cubic BN (boron nitride) (F$\bar{4}$3m) was studied in PET-OMat-S (machine-learned potential) (remark: without LO-TO splitting), where its highest zone-center phonon frequency equals 1009 cm⁻¹. In the lab, it shows a highest zone-centre phonon of 1055 cm⁻¹ (zinc blende, UV Raman).
NaCl-type lithium hydride was studied in DFT-PBE (remark: without LO-TO splitting), where its highest zone-center phonon frequency equals 606 cm⁻¹. In experiments on it, the highest zone-centre phonon is 590.4 cm⁻¹ (zone-centre TO phonon).
Within PET-MAD-S 1.6 (machine-learned potential), monoclinic Sc$_{4}$N$_{3}$F$_{3}$ (C2) (remark: without LO-TO splitting) is found to have a highest zone-center phonon frequency of 681 cm⁻¹.
cubic InC (Fm$\bar{3}$m) was studied in DFT-r2SCAN (remark: without LO-TO splitting), where its highest zone-center phonon frequency equals 350 cm⁻¹.
rhombohedral SrMgS$_{2}$ (R$\bar{3}$m) (-1% strain applied along the [11$\bar{2}$0] axis) was studied in PET-MAD-S 1.6 (machine-learned potential) (remark: without LO-TO splitting), where its highest zone-center phonon frequency equals 288 cm⁻¹.
Within Stillinger-Weber (force field), 4H-zinc(II) sulfide (-1.5% (0001) biaxial strain) (remark: without LO-TO splitting) is found to have a highest zone-center phonon frequency of 481 cm⁻¹. Experimentally, unstrained ZnS (F-43m) has a highest zone-centre phonon of 278 cm⁻¹ (at 16 K, by Raman scattering).
Within PET-OMAD-S (machine-learned potential), trigonal AuCuSn$_{2}$ (P$\bar{3}$m1) (-2.4% strain applied along the [0001] axis) (remark: without LO-TO splitting) is found to have a highest zone-center phonon frequency of 238 cm⁻¹.
Within PBEsol+D3(BJ), trigonal CdPbTe$_{2}$ (P3m1) (remark: without LO-TO splitting) is found to have a highest zone-center phonon frequency of 156 cm⁻¹.
Within MACE-MPA-0 (machine-learned potential), B2 LuHg (remark: without LO-TO splitting) is found to have a highest zone-center phonon frequency of 61 cm⁻¹.
Within PET-OMat-S (machine-learned potential), trigonal ZnSnN$_{2}$ (zinc tin nitride) (P3m1) (at the lattice parameters of ZnGeN$_{2}$) (remark: without LO-TO splitting) is found to have a highest zone-center phonon frequency of 704 cm⁻¹.
tetragonal GaBP$_{2}$ (P$\bar{4}$m2) was studied in PET-OMat-S (machine-learned potential) (remark: without LO-TO splitting), where its highest zone-center phonon frequency equals 663 cm⁻¹.
monoclinic Sc$_{4}$AlGaN$_{6}$ (C2/m) was studied in DFT-r2SCAN (remark: without LO-TO splitting), where its highest zone-center phonon frequency equals 679 cm⁻¹.
orthorhombic TiCoPtCu (Pmmm) was studied in DFT-PBE (remark: without LO-TO splitting), where its highest zone-center phonon frequency equals 265 cm⁻¹.
cubic LiI (lithium iodide) (Fm$\bar{3}$m) was studied in MACE-MPA-0 (machine-learned potential) (remark: without LO-TO splitting), where its highest zone-center phonon frequency equals 88 cm⁻¹. As measured, LiI (Fm-3m) has a highest zone-centre phonon of 144 cm⁻¹ (film, far-infrared transmission).
Within DFT-PBEsol, wurtzite aluminum monophosphide (P6$_{3}$mc) (remark: without LO-TO splitting) is found to have a highest zone-center phonon frequency of 433 cm⁻¹.
Within DFT-r2SCAN, cubic ordered Al$_{0.25}$In$_{0.75}$P (P$\bar{4}$3m) (remark: without LO-TO splitting) is found to have a highest zone-center phonon frequency of 394 cm⁻¹.
Within DFT-PBEsol, cubic perovskite CsCaF3 (Pm-3m) (remark: without LO-TO splitting) is found to have a highest zone-center phonon frequency of 367 cm⁻¹.
Within SevenNet-0 (machine-learned potential), Al4P2AsSb (Pmm2) (+1.5% uniaxial strain along [001]) (remark: without LO-TO splitting) is found to have a highest zone-center phonon frequency of 383 cm⁻¹.
orthorhombic Ag$_{3}$Cl$_{2}$Br (Immm) was studied in revPBE (remark: without LO-TO splitting), where its highest zone-center phonon frequency equals 140 cm⁻¹.
cubic PtSi (platinum monosilicide) (P2$_{1}$3) (at the lattice parameters of CoSi) was studied in SevenNet-0 (machine-learned potential) (remark: without LO-TO splitting), where its highest zone-center phonon frequency equals 437 cm⁻¹.
orthorhombic Ir$_{3}$Cd$_{3}$AlAs (Pmm2) was studied in SevenNet-0 (machine-learned potential) (remark: doubtful: it relaxed to a cell whose proportions differ from the given one's by over 8%; without LO-TO splitting), where its highest zone-center phonon frequency equals 350 cm⁻¹.
Within DFT-PBEsol, wurtzite aluminium antimonide (remark: without LO-TO splitting) is found to have a highest zone-center phonon frequency of 320 cm⁻¹. Experimentally, AlSb (F-43m) has a highest zone-centre phonon of 319 cm⁻¹ (infrared reststrahlen reflectivity).
Within PET-OMAD-S (machine-learned potential), Ag3Cu3Sn2 (Pm) (remark: without LO-TO splitting) is found to have a highest zone-center phonon frequency of 190 cm⁻¹.
monoclinic HfTaSe$_{4}$ (P2/m) was studied in PBE+D3(BJ) (remark: without LO-TO splitting), where its highest zone-center phonon frequency equals 245 cm⁻¹.